First-principles data

DFT-PBEsol gives Al3Ge3Nb2Ni4 (I4/mmm, tetragonal) (at 20 GPa) a volume of 12.1 Å^3/atom.

WC predicts that InZn2Zr (I-4m2, tetragonal) has a volume of 18.2 Å^3/atom.

vdW-DF-cx gives MgScPdNi (F-43m) a volume of 15.7 Å^3/atom.

DFT (r2SCAN) gives Cu2Sn (Fd-3m, cubic) a volume of 15.3 Å^3/atom.

MS0 predicts that TaMo3 (Fm-3m) has a volume of 16.0 Å^3/atom.

PET-OMat-S (machine-learned potential) gives Al2CuMo (Pmmm, orthorhombic) a volume of 14.4 Å^3/atom.

DFT (LDA) predicts that ordered In0.25Al0.5Ga0.25As0.5Sb0.5 (Pm, monoclinic) has a volume of 26.5 Å^3/atom.

PET-MAD-S 1.6 (machine-learned potential) gives Pb2SeTe2Zn (I-4m2, tetragonal) a volume of 37.8 Å^3/atom.

r2SCAN+SOC predicts that BaSnF6 (R-3m) (+1% uniaxial strain along [11-20]) has a volume of 15.2 Å^3/atom.

DFT-PBEsol gives Ni2ScSi2 (I4/mmm, tetragonal) a volume of 13.5 Å^3/atom.

hybrid DFT (HSE06) predicts that B2 CoGa has a volume of 11.4 Å^3/atom. In experiments on CoGa (Pm-3m), the volume is 11.98 Å³/atom (diffraction).

hybrid DFT (HSE06) gives PtSi2Sr (R-3m, rhombohedral) a volume of 20.7 Å^3/atom.

DFT (r2SCAN) predicts that BiCa2OSbSr2 (I4mm, tetragonal) has a volume of 28.2 Å^3/atom.

DFT (r2SCAN) gives AuCsHgTe2 (Cmme, orthorhombic) a volume of 38.0 Å^3/atom.

r2SCAN+D3(BJ) predicts that AuLaO3 (R-3c, rhombohedral) has a volume of 13.8 Å^3/atom. As measured, AuLaO3 (Pbcm) has a volume of 15.02 Å³/atom (diffraction).

SevenNet-l3i5 (machine-learned potential) predicts that NiV (Cmmm, orthorhombic) has a volume of 11.9 Å^3/atom.

DFT (LDA) gives SrBaAgBi (F-43m) a volume of 31.9 Å^3/atom.

DFT (r2SCAN) gives Cd2Se3Zn (P3m1, trigonal) a volume of 26.7 Å^3/atom.

HSEsol gives GeMo6Si2 (P-62m, hexagonal) a volume of 14.4 Å^3/atom.

DFT (LDA) gives MgZn2Cl6 (C2/m) a volume of 20.2 Å^3/atom.

hybrid DFT (HSE06) gives F6In2RbY (R3, rhombohedral) (remark: doubtful) a volume of 23.9 Å^3/atom.

DFT-PBEsol predicts that Ca2O7SrZr2 (I4/mmm, tetragonal) has a volume of 14.1 Å^3/atom.

DFT (r2SCAN) predicts that CLu3 (Immm, orthorhombic) has a volume of 22.8 Å^3/atom.

DFT-PBEsol gives LiLa2AuO2Se2 (P-4m2) (+0.8% biaxial strain in the (001) plane) a volume of 18.7 Å^3/atom.